{"compound": "NaIn₂GaBr₄", "space_group": "P2/m, no. 10", "method": "OFR2", "formation energy [eV per atom]": -0.96}
{"compound": "LiBiOSe", "space_group": "P4/nmm, no. 129", "system": "(001) biaxial strain, ε = -0.75%", "method": "DFT (r2SCAN)", "lattice constant a [Å]": 3.944, "lattice constant c [Å]": 9.061, "density [g/cm³]": 7.326, "mean distance to the nearest neighbour [Å]": 2.428, "shortest distance from O to its first shell of neighbours [Å]": 2.329, "longest distance from O to its first shell of neighbours [Å]": 2.329}
{"compound": "cubic HgTe", "space_group": "F4̄3m, no. 216", "experiment": "volume = 33.70 Å³/atom (diffraction)", "method": "DFT-PBEsol", "volume [Å³ per atom]": 34.5}
{"compound": "ordered Mg₀.₄Zn₀.₆O", "space_group": "R3m, no. 160", "method": "rigid-ion Morse (force field)", "bulk modulus [GPa]": 138}
{"compound": "Ba4P2IBr", "space_group": "P2/m", "method": "DFT-PBEsol", "formation energy [eV per atom]": -1.59}
{"compound": "Li₆YLuAs₄", "space_group": "C2/m, no. 12", "method": "Hartree-Fock", "volume [Å³ per atom]": 18.8}
{"compound": "Ag₃Sb", "space_group": "Pmmn, no. 59", "system": "(010) biaxial strain, ε = +2.25%", "method": "LDA (VWN)", "density of states within about 0.2 eV of the Fermi level [states/eV per atom]": 0.244}
{"compound": "ordered Cd₀.₇₅Zn₀.₂₅S₀.₂₅Te₀.₇₅", "space_group": "R3m, no. 160", "method": "TM", "theoretical band gap [eV]": 0.49}